r²SCAN+rVV10 predicts that K3Au3I8 (No. 15) has a modulus of rigidity (G) of 4 GPa and a Young's modulus E of 12 GPa.
DFT-r2SCAN gives Ta3GaC (No. 63) a magnetic moment per atom of 0.00 Bohr magnetons per atom.
DFT-r2SCAN predicts that Fe5Ni3 (No. 123) has a volume of 11.4 Å³/atom.
r²SCAN+U predicts that Li2MnF4 (No. 15) has a computed smallest direct gap of 4.15 eV.
r²SCAN+U predicts that Sr4Ca3Co4Ge(PO4)8 (No. 1) has a heat of formation of -2.71 eV atom⁻¹.
DFT-r2SCAN predicts that La2ZnO4 (No. 138) has a heat of formation of -3.05 eV atom⁻¹.
r²SCAN+U predicts that PbTi2O5 (No. 59) has a first-stage gravimetric O2 release capacity of 1.7 %.
r²SCANh predicts that Zn11SnMo12O48 (No. 5) has a heat of formation of -1.95 eV atom⁻¹.
DFT-r2SCAN gives Ba2BeN2 (No. 139) a volume of 20.4 Å³/atom.
DFT-r2SCAN predicts that W2AlB2 (No. 127) has a magnetic moment per atom of 0.00 Bohr magnetons per atom.
DFT-r2SCAN predicts that the (31-2) surface of Zr4ON4 (No. 12) has a workfunction of 2.24 eV.
DFT-r2SCAN predicts that BaAgSF (No. 129) has a magnetic moment per atom of 0.00 Bohr magnetons per atom.
DFT-r2SCAN predicts that the (201) surface of β-Ta (P42/mnm) has a workfunction of 3.95 eV. As measured, Ta (Im-3m) has a work function of 4.07 eV (thermionic emission).
r²SCAN+U+rVV10 gives the (110) surface of beta-platinic oxide (No. 58) a workfunction of 7.05 eV.
DFT-r2SCAN predicts that ordered W0.125Mo0.875 (No. 229) has a modulus of rigidity (G) of 132 GPa and a Young's modulus E of 342 GPa.
band alignment (HSE06, as a correction to r²SCAN+rVV10) predicts that the (310) surface of ordered Ba0.75Sr0.25TiO3 (No. 107) has a lowest barrier to carrier injection from silicon with the HSE06 hybrid functional of 1.03 eV, a HSE06 valence band offset E_v(Si) − E_v(material) for the most stable surface of 1.03 eV and a HSE06 conduction-band discontinuity ΔE_C at the lowest-energy face with respect to silicon of 1.16 eV.
r²SCANh gives crednerite CuMnO2 a largest atom-resolved magnetic moment of 3.31 μB, a μ_0M_s of 0.00 T and an energy of the lowest non-ferromagnetic order relative to the ferromagnetic state of -42 meV per magnetic atom. As measured, CuMnO2 (C2/m) has an ordered moment of 3.03 μB (for Mn, roughly, at 4 K, by neutron diffraction, on a powder).
DFT-HSE06 predicts that AlSiS (R-3m) has a computed smallest direct gap of 2.13 eV.
DFT-r2SCAN predicts that the (11-23) surface of hR24-tungsten triboride (No. 166) has a γ_surf of 3.02 J m-2.
DFT-r2SCAN predicts that the (111) surface of hafnium tungstate (HfW2O8) (No. 198) has a γ_surf of 0.66 J m-2.
the study of doping limits (r²SCAN+rVV10, against HSE06's band edges) predicts that SrSb2S4 (No. 14) has an E_C − E_F at the n-type doping limit of 0.77 eV, an E_pin(p-type) − E_VBM of 0.19 eV and a lower of the n-type and p-type doping limits of 0.19 eV.
DFT-r2SCAN predicts that YNiGe3 (Cmmm) has a volumetric mass density of 6.80 g/cc, a signed distance to the hull of all other phases (positive above) of -11 meV per atom, an energy of cohesion of 4.69 eV atom⁻¹ and a total density of states (TDOS) at E_F of 0.25 per eV per atom.
DFT-r2SCAN gives D022 VAl3 (I4/mmm) a volumetric mass density of 3.79 g/cc, a signed distance to the hull of all other phases (positive above) of -108 meV per atom, an energy of cohesion of 4.20 eV atom⁻¹ and a total density of states (TDOS) at E_F of 0.17 per eV per atom.
r²SCAN+rVV10 predicts that Ni2Te (No. 63) has a volume of 17.4 Å³/atom.
DFT-r2SCAN gives TaW3 (Immm) an E_ads of H2O (r2SCAN) of -0.85 eV, an E_ads of NH3 (r2SCAN) of -1.20 eV and an E_ads(H2O) − E_ads(NH3) (r2SCAN) of 0.346 eV.
r²SCAN+U predicts that Cu20GeO12(AsO4)7 (No. 1) (remark: the magnetic order is undecided) has a largest atom-resolved magnetic moment of 0.71 μB, a μ_0M_s of 0.04 T and an energy of the lowest non-ferromagnetic order relative to the ferromagnetic state of -7 meV per magnetic atom.
DFT-r2SCAN gives the (170) surface of ScWB3 (No. 63) a γ_surf of 2.75 J m-2.
DD-RSH-CAM with spin-orbit coupling gives CaHgO2 (No. 166) a computed band-gap energy of 5.16 eV.
r²SCAN+rVV10 predicts that the (110) surface of NaGe2N3 (No. 36) has a γ_surf of 1.42 J m-2.
DFT-HSE06 gives AgCuAl2S4 (No. 121) a volume of 19.9 Å³/atom.
the study of a defect (r²SCAN, against HSE06's band edges) predicts that the fluorine interstitial in ordered Hf0.25Zr0.75O2 (No. 121) has a ΔH_f of the defect at E_F = E_VBM + E_g/2 in its most favorable growth limit of 1.06 eV and a formation energy of the interstitial with the Fermi level at midgap, referenced to the pure element of -1.74 eV.
r²SCAN+rVV10 predicts that L12-ordered Pt3Cu has a heat of formation of -0.13 eV atom⁻¹.